r2SCAN meta-GGA gives Li₂GeO₃ [Imm2, #44] a computed energy band gap of 3.6 eV. As measured, Li2GeO3 (Cmc21) has an optical gap of 6.0 eV. HSE06@PBE predicts that SrCd₂P₂ [P3̄m1, #164] has a computed energy band gap of 1.6 eV. In the lab, it shows a band gap of 1.29 eV (a direct gap, at 298 K, by photoluminescence, on a powder). HSE06 hybrid DFT predicts that Sr₂Ca₂Sb₂S [I4/mmm, #139] (on the lattice of Sr2Ca2Sb2Se) has a computed energy band gap of 1.4 eV. r2SCAN meta-GGA gives W₂MoCo₃ [Pmm2, #25] (+2.4% biaxial strain in the (010) plane) a computed energy band gap of 0.0 eV. sX-LDA gives As₂S₃ [P1̄, #2] (+0.5% uniaxial strain along [010]) a computed energy band gap of 2.4 eV. In experiments on unstrained As2S3 (amorphous), the band gap is 2.4 eV. HSE06 hybrid DFT predicts that GeSi₇C₂ [Imm2, #44] (at 1.5 GPa) has a computed energy band gap of 0.0 eV. r2SCAN meta-GGA gives TiCo2Ge [Fm-3m] a computed energy band gap of 0.0 eV. HSE06 hybrid DFT gives In3VO7 [R3m] (-1% biaxial strain in the (0001) plane) a computed energy band gap of 4.3 eV. GGA-PBEsol predicts that Cr₂Co₃Cu [P4/mmm, #123] (on the lattice of Cr2Rh3Cu) has a computed energy band gap of 0.0 eV. GGA-PBEsol predicts that SrTiV2O8 [P-3] (on the lattice of SrGeV2O8) has a computed energy band gap of 2.6 eV. r2SCAN50 gives chalcopyrite ZnSiP2 [I-42d] (+1.6% biaxial strain in the (001) plane) a computed energy band gap of 3.9 eV. Measurements on unstrained ZnSiP2 (chalcopyrite, I-42d) find a band gap of 2.07 eV (298 K, pseudodirect, possibly indirect). HSE06 hybrid DFT gives a sheet of GeBiSbSe4 a computed energy band gap of 0.4 eV. GGA-PBEsol gives In₃Ga₃N₅As [P3m1, #156] a computed energy band gap of 0.0 eV. r2SCAN meta-GGA gives TiNbCd₈ [P4/m, #83] (on the lattice of TiNbAu8) a computed energy band gap of 0.0 eV. SCAN predicts that In₂AlPAs₂ [P3m1, #156] has a computed energy band gap of 0.8 eV. HSE06 hybrid DFT gives AgCdGaTe₃ [P1, #1] (Cm order with 71% unlike pairs) a computed energy band gap of 0.7 eV.